First-principles data

We ran HSE06 hybrid DFT on CoNi$_3$O$_6$ (R3) and found that its largest spin moment on one atom is 1.494 μB.
When pyrophanite (MnTiO3) (R-3) is calculated with r2SCAN meta-GGA, the largest spin moment on one atom is 4.436 μB. As measured, it has an ordered moment of 4.55 μB (trigonal, for Mn, 4.2 K).
We ran PBEsol+U on a rutile-type manganese(II) fluoride(001) slab (slab thickness = 9.9 Å) (remark: not the ground state) and found that its largest spin moment on one atom is 4.765 μB.
We ran GGA-PBEsol on Sb substituting for Se (site 3 of 5) in a sheet of Sn3SSe5 (1 in 15) and found that its largest spin moment on one atom is 0.138 μB.
We ran GGA-PBEsol on EuPd$_2$ (Fd-3m) and found that its largest spin moment on one atom is 6.550 μB. As measured, EuPd2 (Fd-3m) has an ordered moment of 7 μB (single crystal, for Eu, magnetization).
When Li$_3$Fe$_3$TeO$_8$ (R-3m) is calculated with r2SCAN meta-GGA, the largest spin moment on one atom is 3.835 μB.
We ran LDA+U on a Li$_2$MnO$_2$F(010) slab (Cc) (slab thickness = 13.1 Å) and found that its largest spin moment on one atom is 3.735 μB.
We ran GGA-PBE on the (0001) surface of ferric oxide (Fe$_2$O$_3$) (R-3c) (slab thickness = 8.9 Å) and found that its largest spin moment on one atom is 3.261 μB.
We ran GGA-PBEsol on Sc-site Sn in AuScO$_2$ (R-3m) (on 1 of 7 sublattice sites) and found that its largest spin moment on one atom is 0.257 μB.
We ran GGA-PBEsol on Mn$_2$VPO$_7$ (Cm) and found that its largest spin moment on one atom is 3.781 μB and its energy of mixing from Mn2V2O7 and Mn2P2O7 in the C2/m structure is -19.01 meV/atom.
We ran GGA-PBEsol on the (001) surface of holmium nitride (HoN) (Fm-3m) (slab thickness = 4.8 Å) and found that its largest spin moment on one atom is 3.805 μB.
When O-site N in α-quartz germanium dioxide (P3$_1$21) (on 1 of 18 sublattice sites) is calculated with GGA-PBE (remark: doubtful), the largest spin moment on one atom is 0.612 μB.
When a freestanding sheet of Cr$_4$SO$_3$Br$_4$ is calculated with GGA-PBEsol, the largest spin moment on one atom is 2.750 μB and the energy of mixing from CrSBr and CrOBr as such sheets is 85.39 meV/atom.
When the (001) surface of europium telluride (EuTe) (Fm-3m) (slab thickness = 9.6 Å) is calculated with revPBE, the largest spin moment on one atom is 7.040 μB.
We ran rev-vdW-DF2 on Mo-site Fe (next to 6 Te) in Mo$_2$SeTe$_3$ (P3m1) (1-in-8 doping, with -2.25% equibiaxial strain parallel to (0001)) and found that its largest spin moment on one atom is 1.809 μB.
When Sc substituting for Mo (next to 6 S) in MoSSe (P-6m2) (1 in 8) is calculated with r2SCAN+D3(BJ), the largest spin moment on one atom is 0.196 μB.
When a neutral vacancy on the Sr sublattice in strontium titanate (SrTiO$_3$) (P4/mmm) (biaxial ε$_∥$ = +1.5% on (001), 30 atoms/cell) is calculated with r2SCAN meta-GGA, the largest spin moment on one atom is 0.139 μB.
When a neutral vacancy on the C sublattice (site 1 of 5) in SnSi$_4$C$_5$ (Cm) (30-atom supercell) is calculated with r2SCAN meta-GGA, the largest spin moment on one atom is 0.175 μB.
We ran GGA-PBE on a freestanding sheet of chromium(III) chloride (CrCl$_3$) and found that its largest spin moment on one atom is 2.724 μB.
We ran r2SCAN meta-GGA on Sn$_3$Si$_{15}$Ge$_{17}$Sb (R3m) (remark: doubtful) and found that its largest spin moment on one atom is 0.013 μB.
We ran GGA-PBEsol on CdMnSeTe (Cm) and found that its largest spin moment on one atom is 3.945 μB.
We ran HSE03 on Co3Al2GeO8 (Imm2) and found that its largest spin moment on one atom is 2.504 μB.
When CeFeSi (P4/nmm) is calculated with GGA-PBE, the largest spin moment on one atom is 0.316 μB.
When a neutral Al-on-Sb antisite (site 2 of 2) in Al5P3Sb2 (R3m) (40-atom cell) is calculated with WC, the largest spin moment on one atom is 0.000 μB.
We ran GGA-PBE on a freestanding sheet of MnBiSbTe$_4$ and found that its largest spin moment on one atom is 4.428 μB.
We ran PBE+D3 on O-site N (site 3 of 8) in SnSiO$_4$ (P2$_1$) (on 1 of 16 sublattice sites) and found that its largest spin moment on one atom is 0.853 μB.
We ran GGA-PBEsol on the (110) surface of orthorhombic CrVO4 (Cmcm) (13.8 Å film) and found that its largest spin moment on one atom is 2.107 μB.
We ran GGA-PBEsol on the (001) surface of KFeCl3 (Pnma) (21.3 Å film) and found that its largest spin moment on one atom is 3.419 μB.
When CdMnSe$_2$ (Cm) is calculated with GGA-PBEsol, the largest spin moment on one atom is 4.021 μB.
We ran HSE06 hybrid DFT on Sr$_2$FeO$_3$Cl (P4/nmm) and found that its largest spin moment on one atom is 4.156 μB. As measured, it has an ordered moment of 3.929 μB (for Fe, 4 K, neutron powder diffraction).
We ran optB88-vdW on a Ca$_2$Ti$_2$MnO$_8$(110) slab (C2/m) (slab thickness = 10.4 Å) and found that its largest spin moment on one atom is 2.660 μB.
We ran r2SCAN meta-GGA on spherocobaltite (cobalt carbonate) and found that its largest spin moment on one atom is 2.599 μB.